Q: What does HLE17 give for NS in P21/c (at 6 GPa) (remark: doubtful: a label or description may not fit the structure that was computed)?
A: The calculated minimum direct energy gap is 2.490 eV.

Task: estimate the HISS result for In2RbK3Sb2 in Pm, #6.
Answer: calculated minimum direct energy gap 0.903 eV

Q: What does rSCAN give for Mg2Zn2SeTe3 in R3m, #160 (+1% axial strain in the [11-20] direction)?
A: The calculated minimum direct energy gap is 1.945 eV.

Task: estimate the HLE17 result for w-boron nitride (sheared by +1.5% between the [11-20] and [1-100] axes).
Answer: calculated minimum direct energy gap 9.353 eV
Experiment gives BN (hexagonal (layered), P63/mmc) a smallest direct gap of 6.42 eV (film, 300 K, photocurrent excitation spectroscopy).

Q: What does HSE give for Ag4NaCl5 in I4/mmm, #139?
A: The calculated minimum direct energy gap is 3.985 eV.

Q: What does DD-RSH-CAM+SOC give for potassium lanthanum sulfide in R-3m, #166 (-1.5% axial strain in the [1-100] direction)?
A: The calculated minimum direct energy gap is 4.444 eV.

Task: estimate the PBE0 result for ZnBeTe2 in Pmc21, #26.
Answer: calculated minimum direct energy gap 3.421 eV

Q: What does LDA give for Ca3MgPBiI2 in Pm, #6?
A: The calculated minimum direct energy gap is 0.477 eV.

Task: estimate the TPSSh result for PbGe3O8 in P2/m, #10.
Answer: calculated minimum direct energy gap 1.450 eV

Task: estimate the LDA result for Cs2SeN2 in R-3m.
Answer: calculated minimum direct energy gap 1.229 eV

Task: estimate the mBJ result for Ga3PAs2 in Imm2 (on the lattice of In3PAs2).
Answer: calculated minimum direct energy gap 0.239 eV

Task: estimate the TASK result for MgSr2Sb2 in Cmc21, #36 (-0.8% axial strain in the [001] direction).
Answer: calculated minimum direct energy gap 2.085 eV

Q: What does TASK give for Zr2HfO6 in Cm, #8?
A: The calculated minimum direct energy gap is 5.344 eV.

Q: What does DD-r2SCANH give for CsBrF2 in Pnnm, #58 (+0.5% (010) biaxial strain)?
A: The calculated minimum direct energy gap is 8.049 eV.

Q: What does N12-SX give for ordered Hg0.5Zn0.5Se in P-4m2, #115 (under an applied pressure of 1.5 GPa)?
A: The calculated minimum direct energy gap is 0.924 eV.

Task: estimate the HISS+SOC result for ordered Cd0.25Zn0.75Se in P3m1, #156.
Answer: calculated minimum direct energy gap 2.159 eV
Experimentally, Cd0.25Zn0.75Se (alloy, F-43m) has a band gap of 2.46 eV (film, 15 K, photoluminescence).

Q: What does B1WC give for ZnCdMgO3 in P3m1, #156 (-1.5% (0001) biaxial strain)?
A: The calculated minimum direct energy gap is 1.801 eV.

Task: estimate the HSE result for ZnMg3KPAs2 in Pmm2, #25.
Answer: calculated minimum direct energy gap 1.884 eV

Task: estimate the GGA-PBEsol result for ordered Mg0.75Hg0.25O in C2/m, #12.
Answer: calculated minimum direct energy gap 1.191 eV

Q: What does HISS give for ilmenite-type zinc metatitanate?
A: The calculated minimum direct energy gap is 5.555 eV.
Measurements on it find a band gap of 3.1 eV.

Task: estimate the HISS+SOC result for TlRb2I3 in Immm, #71 (-0.75% (001) biaxial strain).
Answer: calculated minimum direct energy gap 3.789 eV, E(ε) − E(0) 0.353 meV atom⁻¹ and average in-plane stress (tensile positive) -0.159 GPa

Q: What does HSE give for InAlK2O4 in P2/m, #10?
A: The calculated minimum direct energy gap is 4.645 eV.

Task: estimate the r²SCAN result for CdBaCO3F2 in P63/m, #176.
Answer: calculated minimum direct energy gap 4.392 eV

Q: What does evGW0@PBEsol give for Hf2LiN3 in P-3m1, #164?
A: The calculated minimum direct energy gap is 3.752 eV.

Task: estimate the HSE03 result for Ga3In2P3As2 in R3m, #160 (+1.5% biaxial strain parallel to (11-20), zero out-of-plane strain).
Answer: calculated minimum direct energy gap 0.507 eV, E(ε) − E(0) 5.648 meV atom⁻¹ and average in-plane stress (tensile positive) 2.473 GPa

Task: estimate the r2SCAN0 result for Ag2KSbCl6 in R-3, #148.
Answer: calculated minimum direct energy gap 5.078 eV

Task: estimate the TPSS result for Au2Sr2SSeF2 in P4mm, #99.
Answer: calculated minimum direct energy gap 0.423 eV

Task: estimate the HSE result for SnCu2SSe2 in Cmc21, #36.
Answer: calculated minimum direct energy gap 0.486 eV

Q: What does GGA-PBEsol give for Rb2NaInF6 in Fm-3m?
A: The calculated minimum direct energy gap is 5.467 eV.

Task: estimate the HISS+SOC result for ZrHf2Mg3O9 in Cmmm, #65.
Answer: calculated minimum direct energy gap 3.306 eV

Task: estimate the r2SCAN+rVV10 result for AuGaS2 in R-3m.
Answer: calculated minimum direct energy gap 1.765 eV

Task: estimate the HSE12s result for BaGeAs2O8 in C2/m, #12 (-2% (001) biaxial strain).
Answer: calculated minimum direct energy gap 5.703 eV